Calculated properties

Compound, Symmetry, System, Method, Remark, Result, experimental value
VFe2Pd6 intermetallic, Fmmm, "ε_[001] = -1%, uniaxial", PBEsol, doubtful, longest distance from Pd to its first shell of neighbours 2.828 Å; mean transverse strain 0.380 %, -
AlO3Sb, Cm, -, PBEsol, -, energy of formation -2.19 eV per atom, -
GeMgN4Sc2, I-42m, "ε_[100] = -0.5%, uniaxial", HSE06, -, volume 13.2 Å³ per atom, -
CsLaSeTe, R3m, -, WC, -, mean electron mass 0.58 electron masses, -
Co4Pd5PtNi2, P1, P1 order with 25% unlike pairs, EAM (force field), -, volume 13.1 Å³ per atom, -
CuAuBi2Te6 (copper gold bismuth telluride), Cm, "ε_[001] = +1.6%, uniaxial", HSE06, -, longest distance from Cu to its first shell of neighbours 2.630 Å; mean transverse strain -0.513 %, -
chalcopyrite AgGaTe2, -, "ε_[110] = +1%, uniaxial", HSE06, -, volume 31.0 Å³ per atom, unstrained AgGaTe2 (I-42d): volume 29.51 Å³/atom (diffraction)
GeMgO3, P21/m, -, LC-ωPBE, -, calculated smallest direct gap 11.12 eV, "GeMgO3 (Pbca): optical gap 5.68 eV (polycrystal, 295 K, diffuse reflectance)"
K2AgAuS2 (potassium silver gold sulfide), C2/m, -, EV93, -, mean electronic relative permittivity 4.195; long-wavelength refractive index (mean over directions) 2.048, -
ordered Zr0.75Ti0.25O2, Cmmm, -, PBE0, -, calculated smallest direct gap 5.146 eV, -
ordered Hf0.5Zr0.5CuGa, P-6m2, "P-6m2-type order, 25% pairs of dissimilar atoms", PBEsol, -, energy of formation -0.46 eV per atom, -
AuO2Rb5Se, P4/mmm, -, r2SCAN, -, density 4.174 g/cm³; mean distance to the nearest neighbour 2.623 Å; lattice constant a 5.576 Å; lattice constant c 9.409 Å; mean distance from the Rb site to its 2 nearest neighbours 2.784 Å, -
C2H6Hg2O6Se2, C2/c, at 6 GPa, PET-MAD-S 1.6+D3(BJ) (machine-learned potential), -, volume 10.8 Å³ per atom, -
Ag3InP2O8, C2/m, +3% biaxial strain in the (001) plane, r2SCAN, -, volume 12.8 Å³ per atom, -
YNiS3, Pnma, -, LDA, -, density of states within about 0.4 eV of the Fermi level 0.466 states/eV per atom, -
AuCl3 (gold chloride), P21/c, +1% isotropic strain within the (001) plane, rev-vdW-DF2, -, "energy relative to the unstrained cell 0.053 meV/atom; mean in-plane stress, positive in tension 0.140 GPa", -